Calculated properties

When the neutral hydrogen interstitial in cubic barium fluoride (space group #225) (24-atom cell) is calculated with hybrid DFT (HSE06), the computed largest Eg near the Fermi energy is 5.693 eV, the computed energy separation between the highest filled and lowest empty states is 5.693 eV, the total magnetization of the cell is 1 μ_B and the highest spin magnetic moment among all atomic sites is 0.857 μ_B. In the lab, undoped BaF2 (Fm-3m) shows a band gap of 10.6 eV (probably a direct gap, at 298 K, by two-photon absorption).
We ran DFT (r2SCAN) on In4Ga3As4Sb3 (space group #160) and found that its formation energy from the elements is -0.28 eV/atom.
When lutetium incorporated on the vanadium sublattice in B2 VRu (space group #221) (25% Lu) is calculated with MS0, the DOS near EF (about ±0.4 eV) is 0.704 states/eV per atom.
When a neutral nitrogen vacancy in ordered Zr0.5Ti0.5N (space group #141) (32-atom cell) is calculated with DFT (r2SCAN), the DOS near EF (about ±0.4 eV) is 0.417 states/eV per atom.
We ran hybrid DFT (HSE06) on a neutral aluminum vacancy (4-fold site) in Sr2Zn4InAl3 (space group #115) (30-atom cell) and found that its DOS near EF (about ±0.4 eV) is 0.367 states/eV per atom.
We ran mBEEF on a MgCdSSe(11-20) slab (space group #156) (8.3 Å film) and found that its E_vac − E_VBM is 6.69 eV.
When a Zr4Zn3Al(1 1 0) slab (space group #123) (10.8 Å film) is calculated with SevenNet-l3i5 (machine-learned potential), the surface energy is 1.23 J/m2.
We ran DFT-PBEsol on a neutral calcium vacancy in Ca2PdCuP2 (space group #187) (24-atom cell) and found that its DOS near EF (about ±0.4 eV) is 0.453 states/eV per atom.